Task: estimate the MACE-MPA-0 (machine-learned potential) result for Ca₂MgPAs in #36.
Answer: volume 24.5 Å³/atom

Task: estimate the SevenNet-0 (machine-learned potential) result for Cu₂CdHfSe₂Te₂ in #42 (+1% biaxial strain in the (001) plane).
Answer: volume 28.0 Å³/atom

Q: What does HSE06 give for Mg₂YNi₂ in #139?
A: The volume is 18.3 Å³/atom.

Task: estimate the rVV10 result for TeSe₂ in #5 (remark: doubtful: it relaxed to a cell whose proportions differ from the given one's by over 8%).
Answer: volume 29.3 Å³/atom

Q: What does PBEsol give for RbReCl6 in R-3 (+0.5% biaxial strain in the (10-10) plane)?
A: The volume is 26.4 Å³/atom.

Task: estimate the r2SCAN result for InGa2P2As in I-4m2 (+1.2% biaxial strain in the (001) plane).
Answer: volume 23.1 Å³/atom

Task: estimate the r2SCAN result for Ag₂Bi₂S₃Se in #5.
Answer: volume 23.6 Å³/atom

Task: estimate the r2SCAN result for LiTlZrF6 in P312 (-1.5% biaxial strain in the (0001) plane).
Answer: volume 16.8 Å³/atom

Task: estimate the LDA result for CuGaO₂ (copper(I) gallium oxide) in #12.
Answer: volume 10.8 Å³/atom
Experimentally, CuGaO2 (R-3m) has a volume of 11.32 Å³/atom (diffraction).

Q: What does r²SCAN+rVV10+SOC give for Sn₃Pb₂Si₃ in #38?
A: The volume is 29.8 Å³/atom.

Task: estimate the BEEF-vdW result for Cu₂CdSnSe₃Te in #8 (-1% biaxial strain in the (010) plane).
Answer: volume 27.2 Å³/atom

Task: estimate the r2SCAN result for VS (vanadium(II) sulfide) in #8.
Answer: volume 14.1 Å³/atom
Experiment gives VS (P63/mmc) a volume of 14.21 Å³/atom (diffraction).

Q: What does PET-OMAD-S (machine-learned potential) give for ζ′-Au₅Sn?
A: The volume is 17.8 Å³/atom.
Experimentally, Au5Sn (R32) has a volume of 17.88 Å³/atom (diffraction).

Task: estimate the HSE06 result for Zr4V3CrGe4 in C2/m (at 10 GPa).
Answer: volume 15.6 Å³/atom

Task: estimate the N12 result for Hf₂SnSb₃ in #115 (+1.5% biaxial strain in the (100) plane).
Answer: volume 22.9 Å³/atom

Q: What does LDA give for Ga₄PAs₂Sb in #160?
A: The volume is 22.9 Å³/atom.